First-principles data

When ZrSe3 (P21/m) is measured, the volume is 23.89 Å³/atom (diffraction). When ZrSe3 (P21/m) is calculated with r2SCAN+rVV10, the atomic volume is 24 Å³ per atom.
We ran an optimally tuned hybrid (PBE-based, with a spin-orbit correction) on In2O7Ti2 (Fd-3m, cubic) and found that its min. direct gap minus Eg (optimally tuned hybrid DFT) is 0.20 eV.
We ran DFT (r2SCAN) on Ta2Tc (I4/mmm) and found that its E_f is -0.4 eV atom⁻¹.
We ran r2SCAN+rVV10 on a neutral V_Te center in AsSb3Te6 (P2_1/m, monoclinic) and found that its net moment change per monovacancy (ΔM_vac) is 0.00 μ_B.
When a (010)-oriented surface of LaNiO6RuSr (Pc, monoclinic) is calculated with DFT (r2SCAN), the VBM depth below vacuum is 5.2 eV.
When NdIr3B2 (P6/mmm) is calculated with DFT (r2SCAN), the E_f is -0.7 eV atom⁻¹.
We ran r2SCAN+rVV10 on Cd2Ge2P3Sb (C2, monoclinic) and found that its ρ_calc is 5.02 g/cm3, its decomposition energy (negative if stable) is 44 meV per atom and its E_coh per atom is 3.11 eV atom⁻¹.
When Be7Cd24Se32Sn (P-43m, cubic) is calculated with DFT-PBEsol, the atomic volume is 25 Å³ per atom.